cubic perovskite CdCsF3 by PBEsol -> volume 18 Å³ per atom
CSi (#119), +1% biaxial strain in the (001) plane by Tersoff (force field) -> volume 11 Å³ per atom; vs measured: unstrained CSi (27-layer polytype, R3m): volume 10.34 Å³/atom (diffraction)
hexagonal diamond Sn (P63/mmc), -1% biaxial strain in the (11-20) plane by GFN1-xTB (tight binding) -> volume 34 Å³ per atom; vs measured: unstrained Sn (I41/amd): volume 27.05 Å³/atom (diffraction)
F6Na3Y (#225) by r²SCAN -> volume 16 Å³ per atom